First-principles data

According to DFT-r2SCAN, Ti5C2N3 (space group C2/m) has a volume of 9.8 Å^3/atom.
When unstrained TeZn (F-43m) is measured, the volume is 28.22 Å³/atom (diffraction). At the DFT-PBEsol level, cubic TeZn (+0.8% biaxial strain in the (001) plane) shows a volume of 28.1 Å^3/atom.